InAlS3 (R32) was studied in GGA-PBEsol, where its volume equals 19.5 Å3/atom. Within GGA-PBEsol, MnFeNi₆ (P4/mmm) (biaxial ε∥ = -3%, (001) plane) is found to have an a-axis lattice constant of 3.394 angstrom, a lattice parameter c of 7.231 angstrom, a ρ_calc of 9.229 g cm⁻³, an average nearest-neighbor distance of 2.400 angstrom, a distance from nickel to the closest atom in its first coordination shell of 2.400 angstrom and a maximum first-shell bond length around nickel of 2.497 angstrom. rocksalt TiN (Fm3̄m) (biaxial ε∥ = +2%, (110) plane) was studied in GGA-PBEsol (remark: without LO-TO splitting), where its highest phonon wavenumber at q = 0 (without LO–TO splitting) equals 522 cm^-1. ordered Sn₁.₅Ge₂.₅C (Imm2) (biaxial ε∥ = +1.5%, (001) plane) was studied in GGA-PBE, where its maximum first-shell bond length around germanium equals 2.640 angstrom and its out-of-plane strain ε⊥ for the (001) orientation equals -1.334 %. Within GGA-PBEsol, AsGa₃N₄ (P3m1) is found to have a ρ_calc of 5.700 g cm⁻³, an average nearest-neighbor distance of 1.955 angstrom, an a-axis lattice constant of 3.204 angstrom, a lattice parameter c of 11.15 angstrom and an average As-site bond length (4 nearest neighbors) of 2.192 angstrom. FeGe₂ (Fmmm) (biaxial ε∥ = -2%, (110) plane) was studied in CHGNet 0.3.0 (machine-learned potential), where its strain energy Es equals 4.494 meV per atom and its ⟨σ∥⟩ (tension positive) equals -2.708 GPa. Within EAM (force field), MoAg (R-3m) is found to have a volume of 17.4 Å3/atom. Within CHGNet 0.3.0 (machine-learned potential), KAgBr₂ (P3̄m1) (biaxial ε∥ = +0.75%, (0001) plane) is found to have a volume of 30.4 Å3/atom. ScIn3N4 (P3m1) (-1.6% biaxial strain in the (0001) plane) was studied in GGA-PBEsol, where its strain energy Es equals 6.242 meV per atom and its ⟨σ∥⟩ (tension positive) equals -4.002 GPa. Within GGA-PBE, ordered Cd₀.₅Zn₀.₅O (P6̄m2) is found to have a volume of 14.2 Å3/atom. Fe₂CoNi (P4/mmm) (biaxial ε∥ = -0.5%, (001) plane) was studied in MEAM (force field), where its volume equals 11.4 Å3/atom. Within GGA-PBE, wurtzite ZnS (P6₃mc) (biaxial ε∥ = -1.6%, (0001) plane) is found to have a volume of 19.7 Å3/atom. Measurements on unstrained ZnS (P63mc) find a volume of 19.81 Å³/atom (diffraction). A freestanding sheet of ordered W₀.₅Mo₀.₅Te₂ was studied in GGA-PBEsol, where its electron affinity (EA) equals 3.74 eV. Within MACE-MPA-0 (machine-learned potential), ordered Zr₀.₅Ti₀.₅Si₂ (Amm2) (biaxial ε∥ = -3.6%, (100) plane) is found to have a strain energy Es of 34.67 meV per atom and a ⟨σ∥⟩ (tension positive) of -10.63 GPa. Within GGA-PBEsol, ordered Mg₀.₅Zn₀.₅Se (P4̄m2) (biaxial ε∥ = +1%, (100) plane) is found to have a calculated minimum direct band gap of 1.497 eV. Within PW91, cubic GaN (biaxial ε∥ = -1.2%, (110) plane) (remark: without LO-TO splitting) is found to have a highest phonon wavenumber at q = 0 (without LO–TO splitting) of 578 cm^-1. Measurements on unstrained GaN (F-43m) find a highest zone-centre phonon of 552 cm⁻¹. Within GGA-PBE, ZrWS₂ (Pmm2) (-1% [010] uniaxial strain) (remark: doubtful) is found to have a strain energy Es of 1.291 meV per atom. Within LAK, Zr₂TiMoSi₈ (P2) (+2% [100] uniaxial strain) is found to have an average DOS within approximately ±0.4 eV of the Fermi level of 0.309 states/eV per atom. Within DFT-LDA, CuHfTiP₃ (Pmm2) is found to have a heat of formation of -0.81 eV per atom. Within GGA-PBE, FeCoB2 (Pmc21) (+2.4% uniaxial strain along [001]) is found to have an a-axis lattice constant of 2.978 angstrom, a cell length b of 3.928 angstrom, a lattice parameter c of 5.418 angstrom, a ρ_calc of 7.148 g cm⁻³, an average nearest-neighbor distance of 1.953 angstrom and a distance from cobalt to the closest atom in its first coordination shell of 2.096 angstrom. KBiSn2O6 (Fm-3m) was studied in GGA-PBE, where its VRH shear modulus G equals 79.96 GPa, its aggregate Young's modulus Y (VRH) equals 202.8 GPa, its C11 equals 269.1 GPa, its C12 equals 83.83 GPa and its C44 equals 72.46 GPa. Within SevenNet-0 (machine-learned potential), TaB2 (P63/mmc) is found to have a lowest q = 0 optical phonon frequency ν_opt (minus sign if imaginary) of 51.17 cm^-1. CdCu₃SnSiO₈ (R3m) was studied in GGA-PBEsol, where its B0 equals 142 GPa. Within rev-vdW-DF2, Y₂InN₃ (Immm) (remark: doubtful) is found to have a reciprocal of the direction-averaged inverse hole effective mass of 0.615 m₀.